Task: estimate the DFT (r2SCAN) result for SrMn2As2 in I4/mmm.
Answer: bulk modulus 51 GPa

Task: estimate the DFT (r2SCAN) result for TlAl(CO3)2 in R-3.
Answer: bulk modulus 72 GPa

Q: What does r²SCAN+rVV10 give for K2PdAs2 in Cmcm?
A: The bulk modulus is 26 GPa.

Task: estimate the DFT (r2SCAN) result for ZrFe5Si3 in P63/m.
Answer: bulk modulus 149 GPa

Q: What does DFT (r2SCAN) give for Sr2Ca2P2O in I4/mmm?
A: The bulk modulus is 61 GPa.

Q: What does DFT (r2SCAN) give for ordered ZnTe0.2Se0.8 in I-4m2?
A: The bulk modulus is 62 GPa.

Task: estimate the r²SCAN+rVV10 result for La3Ni4As4 in Immm.
Answer: bulk modulus 110 GPa

Q: What does DFT (r2SCAN) give for Ni6Pt5 in P1?
A: The bulk modulus is 216 GPa.

Q: What does DFT (r2SCAN) give for Hf2NbIn in Fm-3m?
A: The bulk modulus is 129 GPa.

Q: What does r²SCAN+U give for Ba3CrO6 in Cmc2_1?
A: The bulk modulus is 37 GPa.

Q: What does DFT (r2SCAN) give for La3Ga5ZrO14 in P321?
A: The bulk modulus is 134 GPa.

Q: What does DFT (r2SCAN) give for Rb3BS3 in P21/c?
A: The bulk modulus is 17 GPa.

Task: estimate the DFT (r2SCAN) result for Na2PtH6 in Fm-3m.
Answer: bulk modulus 26 GPa

Task: estimate the DFT (r2SCAN) result for ScNiRu in Imma.
Answer: bulk modulus 179 GPa

Task: estimate the DFT (r2SCAN) result for NiSnSb in P2_1/c.
Answer: bulk modulus 80 GPa

Task: estimate the DFT (r2SCAN) result for Na2LaTa2O7 in I4/mmm.
Answer: bulk modulus 117 GPa

Task: estimate the DFT (r2SCAN) result for Y2Ni2Ga7Ge in Amm2.
Answer: bulk modulus 98 GPa

Task: estimate the DFT (r2SCAN) result for FeCo10B3 in Fm-3m.
Answer: bulk modulus 225 GPa

Q: What does DFT (r2SCAN) give for V3Co3Ga2 in R3m?
A: The bulk modulus is 186 GPa.

Q: What does DFT (r2SCAN) give for Ti3GaC in Pm-3m?
A: The bulk modulus is 164 GPa.

Q: What does DFT (r2SCAN) give for NbVB4 in P6/mmm?
A: The bulk modulus is 295 GPa.

Q: What does DFT (r2SCAN) give for ThPt3 in P6_3/mmc?
A: The bulk modulus is 186 GPa.

Task: estimate the DFT (r2SCAN) result for La3Nb8O24 in C2/m.
Answer: bulk modulus 193 GPa

Q: What does r²SCAN+rVV10 give for Rb2SnAs2Se6 in P-3?
A: The bulk modulus is 28 GPa.

Q: What does r²SCAN+rVV10 give for beta-indium monoselenide in P6_3/mmc?
A: The bulk modulus is 28 GPa.
In experiments on InSe (3-layer polytype, R3m), the bulk modulus is 35 GPa (ultrasonic measurement).

Task: estimate the DFT (r2SCAN) result for HfMn6Sn6 in P6/mmm.
Answer: bulk modulus 66 GPa

Task: estimate the r²SCAN+U result for ZnNi3B4O10 in P1.
Answer: bulk modulus 147 GPa

Q: What does DFT (r2SCAN) give for half-Heusler MgCuSb in F-43m?
A: The bulk modulus is 75 GPa.

Q: What does DFT (r2SCAN) give for PrMn4Al8 in I4/mmm?
A: The bulk modulus is 91 GPa.

Task: estimate the r²SCAN+rVV10 result for LiGeSbTe3 in P3m1.
Answer: bulk modulus 37 GPa

Task: estimate the DFT (r2SCAN) result for Be4Te3Se in P-4m2.
Answer: bulk modulus 63 GPa

Q: What does r²SCAN+U give for CaCu2V2O8 in P2_1/c?
A: The bulk modulus is 75 GPa.